DFT results

compound	space group	case	method	remark	result	experimental value
B2SiTc5	I4/mcm	wavelength: 633, thickness: 10	PBEsol	-	lowest of the three principal plasma energies 3.14 eV; ratio of the second-largest to the largest principal plasma energy 0.89; R(633 nm) 61 %; Q_LSP (−ε′/ε″) at 633 nm 0.26; L* 81; CIELAB a* 0.00	-
AsCu3Ga4Se6	R3	-	r2SCAN	-	maximum eigenvalue of the hole effective-mass tensor 0.80 m_e; splitting between the top two valence bands at the VBM 0.00 eV; minimum energy separation to the next conduction band for states near the CBM 2.06 eV; minimum energy spacing between the highest and second-highest valence bands near the band edge 0.00 eV; max(⟨m_e*⟩, ⟨m_h*⟩) 0.77 m_e	-
GeTe4Y	P4/nmm	-	r²SCAN+D4	-	calculated electronic band gap 0.00 eV	-
BaPdSi	P213	-	r2SCAN	-	square root of the Fermi-surface average of v_F² 4.77 10⁵ m/s	-
GeO5Sb2	Cmc21	-	HSE06	-	calculated electronic band gap 3.62 eV	-
Al2CaNi	Cmcm	-	phonons alone in r²SCAN, at 300 K	-	electron mean free path λ at 300 K (r2SCAN) 9.6 nm	-
Hg2Pr	P6/mmm	-	r2SCAN	4f moments left out	largest atom-resolved magnetic moment 0.13 μ_B; saturation magnetic polarisation J_s 0.04 T; spin polarization ratio at the Fermi energy (absolute value) 24 %; E(lowest non-FM order) − E(FM) 6 meV per magnetic atom	-
NbRbS2Se	Cc	-	HSE06	-	calculated electronic band gap 0.76 eV	-
N2SY2Zn	R3m	-	r2SCAN	-	heat of formation -1.46 eV atom⁻¹	-
SnICl	Pca21	-	rev-vdW-DF2	-	crystallographic density D_x 4.85 g/cc; energy relative to the most stable decomposition products 23 meV per atom	-
RuSc2Tc3	P63/mmc	-	r2SCAN	-	net magnetization 0.00 μB/atom	-
scheelite-type calcium molybdenum oxide	-	-	r2SCAN	-	heat of formation -2.75 eV atom⁻¹	formation enthalpy -1544.6 kJ/mol (298 K)
In3PS2	P3m1	-	r²SCAN+rVV10	-	heat of formation -0.55 eV atom⁻¹	-
ClHMg	P4/nmm	-	HSE06	-	calculated electronic band gap 3.05 eV	-
BBiF6	P1	-	r2SCAN	-	volume 13.2 Å^3/atom	-
AsPd5Tl	P4/mmm	-	r2SCAN	-	heat of formation -0.38 eV atom⁻¹	-
Ge2Se3	Cmc21	-	r²SCAN, of the electrons alone, at long wavelengths	-	birefringence magnitude 0.295; refractive index (RI) 2.803	-
Br3NaSe3Zr2	P31m	-	r²SCAN+rVV10	-	net magnetization 0.00 μB/atom	-
LiIrAuIn4	P4/mmm	-	PBE	-	heat of formation -0.29 eV atom⁻¹	-
sulfur diiodide	P42nm	-	r2SCAN	-	highest electromechanical coupling k² of a plate in the thickness-longitudinal mode 31.2 %; maximum longitudinal piezoelectric constant e_33 1.70 C/m2	-
Al2As5CuGe2	C2	-	r²SCAN+rVV10	-	heat of formation -0.25 eV atom⁻¹	-
LiSbSr	F-43m	-	LDA	-	calculated minimum direct band gap 1.78 eV	-
B2 LuMg	-	-	r2SCAN	-	volume 25.7 Å^3/atom	volume 25.89 Å³/atom (diffraction)
Be2Pt2Th	I4/mmm	-	r2SCAN	-	crystallographic density D_x 13.32 g/cc; energy relative to the most stable decomposition products 88 meV per atom; energy of cohesion 5.84 eV atom⁻¹; DOS at the Fermi level 0.55 per eV per atom	-
La4GeC4	Cc	-	PBEsol	-	net magnetization 0.00 μB/atom	-
AgCsP2	Pcca	-	r²SCAN+rVV10	-	heat of formation -0.30 eV atom⁻¹	-
BaRa5	Cmmm	wavelength: 633, thickness: 10	r2SCAN	-	CIE 1976 a,b chroma 8; flat-surface solar absorptance 41 %; visible light transmission (VLT) at 10 nm film thickness 41 %; width of the energy window where the principal components of Re ε differ in sign 0.00 eV; reflectance difference between polarizations at 633 nm 0 points	-
RuSiZr	P-62m	-	r²SCAN+rVV10	-	transport spin polarization (negative if minority spins dominate) 0.0 %; square root of the Fermi-surface average of v_F² 4.95 10⁵ m/s; minimum plasma energy ħω_p over all directions 2.14 eV; electron mean free path–resistivity product λρ_0 15.3 10⁻¹⁶ Ω m²; ρλ figure of merit along the optimum axis 6.7 10⁻¹⁶ Ω m²; ρ_0λ along the worst transport axis 42.0 10⁻¹⁶ Ω m²	-
AgO3Tc	Pm-3m	-	r2SCAN	-	crystallographic density D_x 7.36 g/cc; energy relative to the most stable decomposition products 145 meV per atom; energy of cohesion 4.62 eV atom⁻¹; DOS at the Fermi level 0.44 per eV per atom	-
Ga3La4	I-43d	-	r2SCAN	-	crystallographic density D_x 6.14 g/cc; energy relative to the most stable decomposition products 78 meV per atom; energy of cohesion 4.00 eV atom⁻¹; DOS at the Fermi level 0.86 per eV per atom	-
FrLaO2	R-3m	-	HSE06	-	net magnetization 0.00 μB/atom	-
scheelite-type samarium orthovanadate	-	-	PBEsol	4f moments left out	net magnetization 0.00 μB/atom	-